Calculations on orthorhombic Au2In2B in Immm with PBEsol (remark: without LO-TO splitting) yield a highest zone-center phonon of 522 cm⁻¹.

With r2SCAN, we obtain for FePtCoNi5 in P4/mmm (remark: without LO-TO splitting) a highest zone-center phonon of 279 cm⁻¹.

Calculations on hexagonal NaAgLiSb in P63mc with AM05 (remark: without LO-TO splitting) yield a highest zone-center phonon of 329 cm⁻¹.

Calculations on 3R-WS2 in R3m (-2.4% uniaxial strain along [1-100], other dimensions held) with r2SCAN+D3(BJ) (remark: without LO-TO splitting) yield a highest zone-center phonon of 445 cm⁻¹. In experiments on WS2 (P63/mmc), the highest zone-centre phonon is 438 cm⁻¹ (at 300 K, by infrared reflectance, on a pressed pellet).